TlLiNa (Cmcm) was studied in DFT-r2SCAN, where its V/N equals 24.3 Å^3/atom. Within r2SCAN+rVV10, MgIr3B4 (P63/m) is found to have a V/N of 10.5 Å^3/atom. Within r2SCAN+rVV10, lithium thioantimonate(III) (R3c) is found to have a V/N of 19.5 Å^3/atom. CaNaC<sub>2</sub> (Imm2) was studied in DFT-r2SCAN, where its V/N equals 17.4 Å^3/atom. BiSbTeS<sub>2</sub> (Pnma) was studied in r2SCAN+rVV10, where its V/N equals 29.8 Å^3/atom. Within r2SCAN+rVV10, Tl<sub>7</sub>Hg<sub>2</sub>Ba (P4/mmm) is found to have a V/N of 29.2 Å^3/atom. ZnThAs<sub>2</sub> (P3m1) was studied in DFT-HSE06, where its V/N equals 26.1 Å^3/atom. YBeSi3 (I4mm) was studied in DFT-r2SCAN, where its V/N equals 16.3 Å^3/atom. Zn2P2S6 (P-1) (no spin) was studied in r2SCAN+rVV10, where its V/N equals 21.3 Å^3/atom. Experiment gives Sn(SCN)2 (P-1) a volume of 19.85 Å³/atom (diffraction). Within r2SCAN+rVV10, tin dithiocyanate (P-1) is found to have a V/N of 19.5 Å^3/atom. SnPdMg (F-43m) was studied in DFT-r2SCAN, where its V/N equals 20.8 Å^3/atom. In the lab, Ag2Te (P21/c) shows a volume of 22.61 Å³/atom (diffraction). disilver telluride (Pnma) was studied in DFT-r2SCAN, where its V/N equals 24.4 Å^3/atom. Within DFT-HSE06, PbCa<sub>3</sub>F<sub>8</sub> (Pm-3m) is found to have a V/N of 14.6 Å^3/atom. BaScO<sub>3</sub>H (Pmc2<sub>1</sub>) was studied in DFT-r2SCAN, where its V/N equals 12.8 Å^3/atom. Within r2SCAN+rVV10, RbSmTe2 (R-3m) is found to have a V/N of 38.2 Å^3/atom. Within DFT-r2SCAN, RhBaP (P2<sub>1</sub>3) is found to have a V/N of 22.9 Å^3/atom. In experiments on Li3GaF6 (C2/c), the volume is 10.22 Å³/atom (293 K, diffraction). Within DFT-PBEsol, Li3GaF6 (C2/m) is found to have a V/N of 10.2 Å^3/atom. Within DFT-r2SCAN, Sr<sub>2</sub>NaSbO (Pmma) is found to have a V/N of 25.0 Å^3/atom. In the lab, SrF2 (Fm-3m) shows a volume of 16.26 Å³/atom (diffraction). Within DFT-HSE06, cotunnite strontium difluoride is found to have a V/N of 14.9 Å^3/atom. OsV<sub>3</sub>Hf<sub>2</sub> (P6<sub>3</sub>/mmc) was studied in DFT-r2SCAN, where its V/N equals 16.2 Å^3/atom. CsPt3Pb3Bi (R-3m) was studied in DFT-r2SCAN, where its V/N equals 32.2 Å^3/atom. SnCsH<sub>2</sub>F<sub>3</sub> (C2/m) was studied in r2SCAN+rVV10, where its V/N equals 17.1 Å^3/atom. Within DFT-r2SCAN, ZnCa<sub>2</sub>P<sub>2</sub> (Cmc2<sub>1</sub>) is found to have a V/N of 22.0 Å^3/atom. Within DFT-r2SCAN, Y4GaGe3 (Pmm2) is found to have a V/N of 23.0 Å^3/atom.